First-principles data

formula & symmetry & measured & theory & B$_0$ [GPa] \\
\hline
tetragonal gamma-lithium aluminium oxide & - & - & r2SCAN+rVV10 & 103 \\
HoNiAl & P-62m & - & r2SCAN & 103 \\
ScTi & P$\bar{6}$m2, no. 187 & - & r2SCAN+rVV10 & 73 \\
Al$_5$Cu$_3$Sr & Cmcm, no. 63 & - & r2SCAN & 84 \\
BaCu$_2$SnSe$_4$ (barium copper tin selenide) & Ama2, no. 40 & - & r2SCAN+rVV10 & 44 \\
Ga$_{12}$Ho$_4$Pd & Im$\bar{3}$m, no. 229 & - & r2SCAN & 89 \\
L12 Rh$_3$Sc & - & - & r2SCAN+rVV10 & 212 \\
AuCdSr & Pnma, no. 62 & - & r2SCAN & 51 \\
Fe$_8$TaZr$_3$ & R3m, no. 160 & - & r2SCAN & 149 \\
Ag$_3$LiMn$_2$O$_6$ & C2/m, no. 12 & - & r2SCAN+U & 138 \\
Ba3B6O11F2 & P21 & - & r2SCAN+rVV10 & 96 \\
Lu$_2$MgS$_4$ & Fd$\bar{3}$m, no. 227 & - & r2SCAN & 70 \\
C$_6$F$_6$N$_4$O$_2$ & P2$_1$/c, no. 14 & - & r2SCAN+rVV10 & 13 \\
BiLa$_6$S$_4$ & Cmcm, no. 63 & - & r2SCAN+rVV10 & 71 \\
Ga$_2$GeMgN$_4$ & I$\bar{4}$2m, no. 121 & - & r2SCAN+rVV10 & 184 \\
Li$_{15}$Sn$_4$ & I$\bar{4}$3d, no. 220 & - & r2SCAN & 25 \\
TaMnGe & P-62m & - & r2SCAN & 161 \\
half-Heusler AuSnY & F$\bar{4}$3m, no. 216 & - & r2SCAN & 89 \\
Mn5Ga2Si & Cmcm & - & r2SCAN & 96 \\
AlFe$_3$Zr$_2$ & P6$_3$/mmc, no. 194 & - & r2SCAN+rVV10 & 133 \\
B$_2$Fe$_3$Ni$_3$ & P2$_1$, no. 4 & - & r2SCAN & 210 \\
Ag$_2$BaPd$_3$ & P6/mmm, no. 191 & - & r2SCAN & 92 \\
Pr2BeSb4 & P-4m2 & - & r2SCAN & 66 \\
CuIn$_3$Sr$_2$ & P3m1, no. 156 & - & r2SCAN+rVV10 & 40 \\
ilmenite-type zinc tin trioxide & R$\bar{3}$, no. 148 & - & r2SCAN & 170 \\
orthorhombic CoLa$_2$O$_4$ & - & - & r2SCAN+U & 135 \\
Nb5Se2 & I4/mmm & - & r2SCAN+rVV10 & 86 \\
wolframite InTaO4 & P2/c & bulk modulus 179 GPa (powder, X-ray diffraction under pressure) & r2SCAN+rVV10 & 193 \\
CsMgF$_3$ (caesium magnesium fluoride) & Pm$\bar{3}$m, no. 221 & - & r2SCAN & 73 \\
Ag$_3$CuIn & Pnma, no. 62 & - & r2SCAN & 97 \\
InGaAl2O6 & C2/m & - & r2SCAN+rVV10 & 150 \\
CuGeHf & Pnma, no. 62 & - & r2SCAN & 153 \\